Computed values

LuO3Y (P3m1), (11-20) surface, 7.2 Å film by HSE06@PBE => theoretical smallest direct gap 4.467 eV
Al3As3GaP (Cm), (010) surface, 8.0 Å film by HSE06@PBE => theoretical smallest direct gap 2.210 eV
NbSSe (R3m), sheet, 1 layer by PBE+D3(BJ) (remark: doubtful) => work function 5.60 eV
As2Cl2LuV (Pm), sheet, 2 layers by r²SCAN+rVV10 => theoretical smallest direct gap 0.396 eV
alpha-MoSi2 (I4/mmm), (001) surface, 7.8 Å film by GGA-PBEsol => mean distance to the nearest neighbour 2.524 Å, distance between the film's outermost nuclei 6.274 Å, shortest distance between two atoms 2.508 Å
InGaAlP3 (Cm) by PET-OMat-S (machine-learned potential) => formation energy -0.42 eV/atom
Ba2ClP (R-3m), neutral P vacancy, 28-atom cell, from the pure elements by PBEsol+D3 (remark: doubtful: it includes the strain energy of another functional's geometry) => formation energy 3.81 eV
Sb4SeTe5 (C2/m), sheet, 2 layers by HSE06@PBE => theoretical smallest direct gap 0.666 eV
MoSeTe (P6_3mc), sheet, 1 layer by LDA (remark: doubtful) => ionization potential 5.74 eV
Ge3Sn (P6_3mc) by GGA-PBEsol => lattice constant a 4.168 Å, lattice constant c 13.67 Å
2H-SiC (P63mc), Fe substituting for Si, 1 in 18 by GGA-PBE (remark: doubtful: the cell isn't fully relaxed) => net spin moment of the cell 2.397 μB, largest spin moment on one atom 2.105 μB
InLiS2 (R3m) by MACE-MPA-0 (machine-learned potential) => shear modulus (Hill average) 9.64 GPa, Young's modulus (Hill average) 27.06 GPa, elastic constant C11 81.97 GPa, elastic constant C12 51.82 GPa, elastic constant C13 16.86 GPa, elastic constant C33 86.99 GPa
AsGe (I4mm), (100) surface, 13.1 Å film by r²SCAN (remark: doubtful: it includes the strain energy of another functional's geometry) => surface energy 0.64 J/m2
AsB6P2Sb3 (P31m) by GGA-PBE => theoretical band gap 0.28 eV
B20 NiSi (P213), (001) surface, 6.7 Å film by LDA => work function 4.84 eV [observed: NiSi (Pnma): work function 4.7 eV]
alpha-GeSe (Pnma), sheet, 2 layers by r²SCAN => ionization potential 4.69 eV [observed: GeSe (orthorhombic (GeS-type, Pnma)): ionisation energy 5.47 eV (photoemission)]
thortveitite (O7Sc2Si2), (110) surface, 15.2 Å film by HSE06 => theoretical band gap 6.13 eV
FeLiP (P4/nmm) by AM05 => density of states within about 0.4 eV of the Fermi level 0.502 states/eV per atom
Ga6NbTa (P4/mmm), Zn-on-Ga substitution (next to 8 Ga and 4 Ta), 1 in 24 by GGA-PBEsol => density of states within about 0.4 eV of the Fermi level 0.190 states/eV per atom
Co2NiSi6 (I4/mmm) by GGA-PBEsol => lattice constant a 3.766 Å, lattice constant c 15.98 Å, density 5.056 g/cm³, mean distance to the nearest neighbour 2.293 Å, shortest distance between two atoms 2.281 Å
C2SiSn (P6_3mc), (11-20) surface, 8.4 Å film by GGA-PBE => ionization potential 4.73 eV
Bi2SeTe2 (R-3m), sheet, 1 layer by r²SCAN+D3(BJ) => electron affinity 4.39 eV
CdHg3Se4 (P-42m), neutral Cd self-interstitial, under -0.5% of biaxial strain in the (001) plane, 32-atom cell, from the pure elements by AM05 (remark: doubtful: it includes the strain energy of another functional's geometry) => formation energy 1.01 eV
Cd2N4WZn (Pc) by GGA-PBE (remark: doubtful: it includes the strain energy of another functional's geometry) => energy of mixing from Zn3WN4 and Cd3WN4 in the Pmn21 structure -0.544 meV/atom